## SrZnB2O5 in C2, no. 5
DD-r2SCANH results
calculated maximum gap around the Fermi energy: 7.289 eV
calculated energy separation between the highest filled and lowest empty states: 7.289 eV

## Ag5Cu3 in I4mm, no. 107
OFR2 results
density of states within about 0.2 eV of the Fermi energy: 0.260 states/eV per atom

## SnGe11 in R3, no. 146, Sb_Sn center, 1 of 4 replaced
r2SCAN results
remark: doubtful
substitution energy E_sub: 0.60 eV

## (010)-oriented ZrTiN surface in C2/m, no. 12, 9.5 Å thin film
HSE06 results
electron work function: 3.09 eV

## Cs2AgF4 in I4/mmm
r2SCAN results
atomic volume: 20.7 Å^3/atom
experiment: volume 21.27 Å³/atom (diffraction)

## Cd7S3SeTe3 in R3m
HSE06 results
calculated maximum gap around the Fermi energy: 0.738 eV
calculated energy separation between the highest filled and lowest empty states: 0.738 eV

## WTiSi3C5 in P3m1, no. 156, neutral V_C center (next to 3 Si and 1 W), simulation box of 40 atoms
HSE06 results
density of states within about 0.4 eV of the Fermi energy: 0.183 states/eV per atom

## Zr2Co3Si4 in Cmce, no. 64
HSE06 results
calculated energy band gap: 0.00 eV

## Bi3TeSe3 in P21/m, no. 11, Pb_Bi center (next to 4 Se and 2 Te), 1 of 12 replaced
r2SCAN results
density of states within about 0.4 eV of the Fermi energy: 0.271 states/eV per atom

## CdSiPAs in Cc, no. 9
r2SCAN results
atomic volume: 22.5 Å^3/atom

## (001)-oriented Rh4InSn6 surface in I-42m, no. 121, 14.5 Å thin film
PBEsol results
electron work function: 4.62 eV

## (001)-oriented InSn3Bi surface in P21/m, no. 11, 8.7 Å thin film
PBEsol results
density of states within about 0.2 eV of the Fermi energy: 0.556 states/eV per atom